Simulation summary

r2SCANh run on monoclinic In2TiMoO8 [P2] finished: computed direct band gap = 3.50 eV, crystallographic density Dx = 6.02 g/cm3
HSE run on orthorhombic BaZrTe3 [Pnma] finished: computed direct band gap = 0.60 eV
HSE run on CsMg5ZnAl5Te14 [P1] finished: computed direct band gap = 2.96 eV
HSE run on chalcopyrite AgAlSe2 finished: computed direct band gap = 2.34 eV, computed band gap including spin-orbit coupling = 2.29 eV [measured: band gap = 2.55 eV (chalcopyrite), band gap = 2.55 eV]
HSE run on monoclinic Cs(OF2)(PF6) [P2_1/m] finished: computed direct band gap = 6.23 eV
HSE run on tetragonal AgZn2InSe4 [I-4] finished: computed direct band gap = 1.44 eV
HSE run on trigonal SiC [P-3m1] finished: computed direct band gap = 2.64 eV, crystallographic density Dx = 3.20 g/cm3 [measured: SiC (3C, F-43m): smallest direct gap = 6.0 eV (298 K); SiC (α, P63mc): density = 3.2 g/cm³ (ceramic, sintered)]
r²SCAN run on tetragonal Ge3SiO8 [P-4] finished: computed direct band gap = 4.84 eV
HSE run on InGe2SbTe6 [R3] finished: computed direct band gap = 1.46 eV
HSE run on hexagonal LiMgB3C3 [P6_322] finished: computed direct band gap = 1.69 eV
HSE run on cubic Cs2HgPdF6 [Fm-3m] finished: computed direct band gap = 2.79 eV
HSE run on SnSe [R3m] finished: computed direct band gap = 0.32 eV, crystallographic density Dx = 5.90 g/cm3, E_hull (compound itself excluded from the hull) = 40 meV per atom [measured: SnSe (Pnma): density = 6.179 g/cm³; SnSe (orthorhombic (GeS-type, Pnma)): smallest direct gap = 1.07 eV (single crystal, 20 K, photoreflectance)]